| Compound | Space group | System | measured | Functional | Remark | Result |
|---|---|---|---|---|---|---|
| In5GaAs2P4 | C2 | - | - | LDA | - | electron effective mass 0.03 m0 |
| Sn3GeSi2 | #44 | - | - | r2SCAN | - | formation enthalpy 0.13 eV/atom |
| Rb3BAs2 | #15 | at 1.5 GPa | - | HSE06 | - | computed E_g 2.23 eV |
| NiO | R-3m | -3% uniaxial strain along [1-100], other dimensions held | unstrained NiO (rhombohedral, R-3m): ordered moment = 2 μB (for Ni, neutron diffraction) | PBEsol | - | highest phonon frequency at q = 0 for the cell used in the calculation 450.1 cm^-1; maximum site-projected spin moment 1.282 Bohr magnetons; E_strain 8.433 meV atom⁻¹; σ (uniaxial, tension positive) -10.59 GPa |
| PtIrCa2N2 | #47 | - | - | LDA | - | formation enthalpy -0.90 eV/atom |
| vacancy-ordered double perovskite Cs2PtCl6 | Fm-3m | at 4 GPa | Cs2PtCl6 (Fm-3m) at ambient pressure: highest zone-centre phonon = 335 cm⁻¹ (powder, Raman) | PBEsol | without LO-TO splitting | ω_max(Γ) 348 cm^-1 |
| TiHfSi | #69 | - | - | PBEsol | - | formation enthalpy -0.73 eV/atom |
| ScSeO | Cmce | - | - | PBEsol | - | average volume per atom 15.1 Å3/atom |